DFT results

We ran optB88-vdW on AuO2F6 (space group P-1) and found that its volume is 12.5 Å³/atom. In experiments on AuO2F6 (P-1), the volume is 13.27 Å³/atom (diffraction).
When Ru2RhNi (space group P3m1) is calculated with PBE, the volume is 13.3 Å³/atom.
We ran PBEsol on rhombohedral Ga2InScO6 (space group R3) (biaxial ε∥ = +0.75%, (0001) plane) and found that its volume is 10.9 Å³/atom.
We ran PET-OMat-S (machine-learned potential) on monoclinic Ti3CN2 (space group C2/m) and found that its volume is 9.8 Å³/atom.
When fluorite-type PtAl2 (space group Fm-3m) is calculated with PBEsol, the volume is 17.2 Å³/atom. When PtAl2 (Fm-3m) is measured, the volume is 17.20 Å³/atom (diffraction).
We ran PET-OMat-S (machine-learned potential) on trigonal ordered Mg0.25Zn0.75S0.75Se0.25 (space group P3m1) and found that its volume is 21.8 Å³/atom.
We ran MACE-MPA-0 (machine-learned potential) on tetragonal Pb2Pd (space group I4/mcm) (P = 0.5 GPa) and found that its volume is 24.1 Å³/atom. Experiment gives Pb2Pd (I4/mcm) at ambient pressure a volume of 22.95 Å³/atom (diffraction).
When rhombohedral MnTaB4 (space group R3m) (biaxial ε∥ = +1%, (0001) plane) is calculated with PBEsol, the volume is 8.8 Å³/atom.
When AlB2-type NbB2 (space group P6/mmm) is calculated with r2SCAN, the volume is 9.2 Å³/atom.
We ran CHGNet 0.3.0 (machine-learned potential) on orthorhombic In2GaY2As (space group Amm2) (P = 1.5 GPa) and found that its volume is 23.2 Å³/atom.
We ran PBEsol on CuIn2Te4 (space group I-4) and found that its volume is 30.7 Å³/atom.
We ran SevenNet-0+D3(BJ) (machine-learned potential) on monoclinic SnRu2SeS2 (space group Pc) (biaxial ε∥ = +1%, (010) plane) and found that its volume is 17.5 Å³/atom.
When rhombohedral ordered LiTa0.5Nb0.5O3 (space group R3) (+1.2% strain applied along the [0001] axis) is calculated with LDA, the volume is 10.3 Å³/atom.
When orthorhombic NbHfO4 (space group Pmmn) is calculated with PBE, the volume is 11.1 Å³/atom.
When Mg2HfSiO6 (space group R3) is calculated with PBEsol, the volume is 10.0 Å³/atom.
When In2TeSe (space group R3m) is calculated with optB88-vdW, the volume is 34.3 Å³/atom.